Within PBE+D3, In5PAs3Sb (space group R3m) (remark: doubtful: it includes the strain energy of another functional's geometry) is found to have a ΔEf of -0.20 eV/atom.
FeGeSi (space group Cmmm) (-1% (001) biaxial strain) was studied in PBEsol, where its atomic volume equals 12.8 Å³ per atom.
Within HSEsol, TiSiC2 (space group P3m1) is found to have a calculated VBM–CBM gap of 1.81 eV.
IrCu2Al (space group P4/mmm) was studied in PBE, where its crystal density equals 10.95 g/cc, its mean nearest-neighbor separation equals 2.564 Å, its unit cell dimension a equals 3.089 Å, its c equals 5.505 Å and its average distance from the Ir site to its 14 nearest neighbors equals 2.773 Å.
Within PBE, Zn2SeTe (space group R3m) is found to have a unit cell dimension a of 4.210 Å, a c of 20.60 Å, a crystal density of 5.314 g/cc, a mean nearest-neighbor separation of 2.529 Å and a shortest interatomic distance involving Zn of 2.477 Å.
Within PET-OMat-S (machine-learned potential), SnPtPr (space group P-62m) is found to have an atomic volume of 23.7 Å³ per atom.
Sc2Ge2S5 (space group P-3m1) was studied in LDA, where its atomic volume equals 19.4 Å³ per atom.
Within PBE+D3(BJ), SbTaBr8 (space group P2/m) is found to have an atomic volume of 31.4 Å³ per atom.
FeCuOS (space group P3m1) was studied in CHGNet 0.3.0 (machine-learned potential) (remark: not the ground state), where its bulk modulus B0 equals 76 GPa.
cubic strontium titanium trioxide (space group Pm-3m) (+2.4% (001) biaxial strain, out-of-plane dimension fixed) was studied in WC, where its calculated VBM–CBM gap equals 1.65 eV. Experiment gives unstrained SrTiO3 (Pm-3m) a band gap of 3.2 eV (bulk).
An atomically thin sheet of ordered Sn0.5Ge0.5Se (both in-plane lattice constants changed by +2%) was studied in PBEsol+SOC, where its hole conductivity effective mass (directional harmonic mean) equals 0.205 m_e.
Within PBE+D3(BJ), 3R-MoSe2 (space group R3m) (-0.75% biaxial strain in the (0001) plane) is found to have a hole conductivity effective mass (directional harmonic mean) of 0.947 m_e, an energy relative to the unstrained structure of 1.635 meV/atom and an average in-plane stress (tensile positive) of -1.676 GPa. Measurements on MoSe2 (phase not stated) find a hole mass of 0.67 m_e (monolayer, spin-resolved, lighter of two spin-split valence bands).
Within LDA, ordered InP0.5As0.5 (space group P-4m2) (under 1 GPa) (remark: doubtful: the gap is so narrow that the bands may be crossed or inverted) is found to have a calculated VBM–CBM gap of 0.02 eV.
Within PBE0@PBE, SnGeO4 (space group I41/a) is found to have a calculated VBM–CBM gap of 3.27 eV.
ordered Hf0.75Zr0.25C (space group R-3m) (-2.25% axial strain in the [0001] direction) was studied in PBE, where its unit cell dimension a equals 3.317 Å, its c equals 31.61 Å, its crystal density equals 11.16 g/cc, its mean nearest-neighbor separation equals 2.321 Å, its shortest C–neighbor distance in the first coordination shell equals 2.317 Å and its distance from carbon to the furthest atom in its first coordination sphere equals 2.338 Å.
Within PBEsol, MgBi2TiO6 (space group R-3) (-1.5% biaxial strain in the (0001) plane) is found to have a unit cell dimension a of 5.551 Å, a c of 13.43 Å, a crystal density of 8.144 g/cc, a mean nearest-neighbor separation of 2.043 Å, a shortest Ti–neighbor distance in the first coordination shell of 1.954 Å and a distance from titanium to the furthest atom in its first coordination sphere of 1.954 Å.
Zn4Cd2S3Te3 (space group Cm) (+2% (001) biaxial strain) was studied in r2SCAN, where its distance from tellurium to the furthest atom in its first coordination sphere equals 2.828 Å and its out-of-plane strain ε⊥ for the (001) orientation equals -2.123 %.
Within PBEsol, Pb3CdTe4 (space group Pm-3m) (+2.4% (001) biaxial strain, out-of-plane dimension fixed) is found to have a mean nearest-neighbor separation of 3.170 Å, a shortest Cd–neighbor distance in the first coordination shell of 3.170 Å and a distance from cadmium to the furthest atom in its first coordination sphere of 3.246 Å.
Li5F3Cl2 (space group R-3m) (under 1.5 GPa) was studied in rev-vdW-DF2, where its hole conductivity effective mass (directional harmonic mean) equals 0.845 m_e.
AlPt3 (space group Pm-3m) was studied in PET-MAD-S 1.6 (machine-learned potential), where its bulk modulus B0 equals 213 GPa.
Within r2SCAN+rVV10, 2H-molybdenum(IV) telluride (space group P6_3/mmc) (-1% axial strain in the [11-20] direction) is found to have a c of 14.23 Å, a crystal density of 7.584 g/cc, a mean nearest-neighbor separation of 2.719 Å, a shortest Mo–neighbor distance in the first coordination shell of 2.719 Å, a distance from molybdenum to the furthest atom in its first coordination sphere of 2.726 Å and a mean ε_trans of 0.199 %. Experimentally, unstrained MoTe2 (hexagonal, P63/mmc) has a = 3.52, c = 13.97 Å and a density of 7.78 g/cm³ (powder, theoretical density from lattice constants).
Within PBEsol, IrPtSi2 (space group Pm) is found to have a ΔEf of -0.79 eV/atom.
SiGe (space group P3m1) (+2% uniaxial strain along [0001], other dimensions held) was studied in GFN1-xTB (tight binding) (remark: without LO-TO splitting), where its ω_max(Γ) equals 420 cm-1. When Si0.5Ge0.5 (diamond-type random alloy, Fd-3m) is measured, the highest zone-centre phonon is 490 cm⁻¹ (film, 300 K, Raman scattering).
Within MACE-MPA-0+D3(BJ) (machine-learned potential), Sc2GaLaO6 (space group R3) is found to have a bulk modulus B0 of 156 GPa.